SrHfSn$_{2}$O$_{6}$ (space group F-43m) by DFT (LDA) (remark: doubtful) => hole mass (harmonic mean over directions) 0.973 m_e
SrLaAsSe (space group C2) by hybrid DFT (HSE06) => volume 30.3 Å³/atom
La$_{3}$RhSe$_{2}$ (space group I4/mmm) by hybrid DFT (HSE06) => formation energy -1.73 eV/atom
tantalum disulfide (space group P4$_{2}$/mnm) by rVV10 => formation energy -1.02 eV/atom [experiment: TaS2 (P63/mmc): formation enthalpy = -354 kJ/mol (powder, Kubaschewski's thermochemical tables)]
Mo$_{3}$NbC$_{2}$N$_{2}$ (space group R-3m) by PET-MAD-S 1.6 (machine-learned potential) => bulk modulus 258 GPa
aluminum diboride (space group P6/mmm) by WC => bulk modulus 192 GPa [experiment: bulk modulus = 170 GPa]
Rb4CdAs2 (space group R-3m) by evGW@r2SCAN => calculated band gap 1.72 eV
niobium diselenide (space group Pa-3) by r2SCAN+D3(BJ) => bulk modulus 109 GPa [experiment: NbSe2 (P63/mmc): bulk modulus = 41 GPa]
RhPd$_{4}$Zn$_{5}$ (space group P4/mmm), +3% uniaxial strain along [001] by LAK => density of states within about 0.2 eV of the Fermi level 0.324 states/eV per atom
hcp Ni (space group P63/mmc), -3% biaxial strain in the (10-10) plane by MEAM (force field) => volume 10.5 Å³/atom [experiment: unstrained Ni (Fm-3m): volume = 10.94 Å³/atom (diffraction)]
HgCdSeTe (space group R3m) by DFT-PBEsol => volume 31.5 Å³/atom
IrRu$_{3}$ (space group Pm-3m) by PBEsol+DMFT => calculated band gap 0.00 eV
Ti$_{4}$Ru$_{2}$Fe$_{4}$Ir$_{2}$Zn$_{3}$Ga (space group Fmm2) by DFT-PBEsol => volume 13.0 Å³/atom
Sn$_{2}$Zn$_{3}$Te$_{2}$O$_{3}$ (space group P1) by DFT-PBEsol => lowest optical phonon at the zone centre (negative if imaginary) 46.47 cm⁻¹
Sr3PbTi2O9 (space group P-3m1) by DFT-PBEsol => formation energy -2.74 eV/atom
InN (space group F-43m), +4.5% shear strain between [110] and [001] by DFT (r2SCAN) => mean distance to the nearest neighbour 2.155 Å, shortest distance from In to its first shell of neighbours 2.155 Å, longest distance from In to its first shell of neighbours 2.177 Å